Simulation summary

- LiTaO<sub>2</sub> (R-3m, no. 166): r2SCAN+rVV10 optical transmission window width above the lowest-energy plasmon 0.34 eV, hyperbolic bandwidth 2.64 eV, chroma C* 1, CIELAB L* 84, color coordinate a* 0.00, b* value 1
- Ta9Os8AuSn3Sb6 (P31m): r²SCAN ρ<sub>calc</sub> 13.65 g/cm3, energy relative to competing phases 27 meV atom⁻¹, atomisation energy per atom 6.40 eV per atom
- Pb2Pt2O7 (Fd-3m): r²SCAN ρ<sub>calc</sub> 10.87 g/cm3, atomisation energy per atom 4.24 eV per atom, Fermi-level density of states 0.59 per eV per atom
- chalcopyrite CdGeAs<sub>2</sub> (I-42d, no. 122): QSGW minimum vertical gap E<sub>g</sub>,dir in qsGW 0.65 eV; vs experimental value: band gap = 0.57 eV
- Li<sub>3</sub>MgSi<sub>4</sub> (P4<sub>1</sub>, no. 76): r²SCAN modulus of rigidity 26 GPa, Young modulus 67 GPa
- RbPrZnS<sub>3</sub> (Pnma, no. 62): r2SCAN+rVV10 formation energy -1.71 eV per atom
- W<sub>2</sub>Be<sub>2</sub>C<sub>3</sub> (P6<sub>3</sub>/mmc, no. 194), (0001) face: r²SCAN surface energy σ 1.49 J/m^2
- Li2CdBr4 (Cmmm): DD-r2SCANH with spin-orbit coupling calculated E<sub>g</sub> 5.57 eV
- MgGeSb2 (I-42d): r2SCAN+rVV10 formation energy -0.11 eV per atom
- ScB<sub>12</sub> (I-42m, no. 121): r²SCAN volume 7.8 Å³/atom; vs experimental value: ScB12 (Fm-3m): volume = 7.80 Å³/atom (diffraction)
- MgAlAsSe (Pmm2, no. 25): HSE volume 24.5 Å³/atom
- KBiTi<sub>2</sub>O<sub>6</sub> (R3, no. 146): DD-RSH-CAM with spin-orbit coupling calculated minimum direct energy gap less the fundamental gap with the dielectric-dependent range-separated hybrid DD-RSH-CAM 0.23 eV
- Mg5Cd2Ga (I4/mcm): r²SCAN volume 21.1 Å³/atom
- In<sub>2</sub>Sn (P-3m1, no. 164): r2SCAN+rVV10 net spin moment 0.00 μB per atom
- LiCu4B10C10N10I5 (P1): r2SCAN+rVV10 formation energy -0.77 eV per atom
- KBa2CrMo2O9 (P-3m1), double counting: following, bands: r2scan, kelvin: 600: r2SCAN+DMFT at 600 K, paramagnetic, with an assumed rate for phonons (remark: with mostly assumed scattering) DMFT-calculated dc resistivity in the PM phase at 600 K 242 micro-ohm cm, DMFT thermopower in the paramagnetic state at 600 K -43 μV K⁻¹
- Ta5W4B2 (P4/mbm), (112) surface: r²SCAN workfunction 4.13 eV
- Ge<sub>2</sub>SeS (R3m, no. 160), (10-17) face: r2SCAN+rVV10 surface energy σ 0.36 J/m^2
- Ti<sub>5</sub>Fe<sub>16</sub>Al<sub>4</sub>Si<sub>3</sub> (Immm, no. 71): r²SCAN ρ<sub>calc</sub> 6.85 g/cm3, energy relative to competing phases 101 meV atom⁻¹, atomisation energy per atom 4.80 eV per atom, Fermi-level density of states 0.23 per eV per atom
- MgBe<sub>7</sub>Te<sub>8</sub> (F-43m, no. 216): r2SCAN+rVV10 with the gap of HSE06, with independent particles largest principal static electronic refractive index n(0) 2.57, single-oscillator energy E<sub>0</sub> 6.1 eV
- Cd<sub>2</sub>SbAs<sub>3</sub> (C2, no. 5), start: r²SCAN, carriers: holes: G₀W₀@r2SCAN, with spin-orbit coupling where it matters, averaged at 300 K, over all directions ⟨m<sub>h</sub>*⟩ (G₀W₀) 0.29 m_e
- ScHf<sub>3</sub>C<sub>4</sub> (Cmmm, no. 65): r²SCAN net spin moment 0.00 μB per atom
- Au<sub>3</sub>SbO<sub>4</sub> (I-42m, no. 121): r²SCAN volume 17.0 Å³/atom
- Ti<sub>2</sub>V<sub>2</sub>C<sub>3</sub> (Cmmm, no. 65): r²SCAN formation energy -0.79 eV per atom
- Nb4C3S (P63/mmc): r²SCAN compression modulus 255 GPa
- MnFeIrSi (P4/nmm, no. 129): r²SCAN modulus of rigidity 105 GPa, Young modulus 275 GPa
- CsGaP<sub>2</sub> (P2<sub>1</sub>, no. 4), temperature: 900, bands: hse06, carriers: holes, doping: 19: strained cells' levels (r2SCAN, without spin-orbit coupling) hole deformation potential 1.7 eV
- CdAlGe<sub>3</sub>Si<sub>3</sub>AsS (R3m, no. 160), temperature: 300: r²SCAN phonon thermal conductivity κ<sub>ph</sub> in the direction where it is highest, from the Boltzmann equation with r2SCAN at 300 K 25.26 W m-1 K-1, mean κ<sub>lat</sub> at 300 K with no phonon–isotope scattering (r2SCAN phonon BTE) 22.36 W m-1 K-1, Γ<sub>4ph</sub>/Γ<sub>total</sub> of heat-carrying phonons at 300 K (r2SCAN, BTE) 12.6 %, cutoff MFP giving half of the total lattice thermal conductivity at 300 K by the BTE with the r2SCAN meta-GGA 74.2 nm, κ<sub>ph</sub>,a (300 K, r2SCAN BTE) 25.26 W m-1 K-1, component of the lattice thermal conductivity tensor along b at 300 K (DFT-r2SCAN, BTE) 25.26 W m-1 K-1
- Ga<sub>4</sub>HfSn<sub>2</sub>GeO<sub>14</sub> (P1, no. 1): MPB, on r2SCAN with the gap of HSE06 shortest anomalous-dispersion wavelength λ<sub>min</sub> of a waveguide 570 nm
- Sr2LaO3 (I4/mmm): GGA-PBEsol modulus of rigidity 62 GPa, Young modulus 156 GPa
- Mg<sub>4</sub>In<sub>3</sub>H<sub>2</sub> (I4/mmm, no. 139): GGA-PBEsol calculated E<sub>g</sub> 0.00 eV
- Sn<sub>3</sub>O<sub>4</sub> (P4<sub>2</sub>/mbc, no. 135): r²SCAN net spin moment 0.00 μB per atom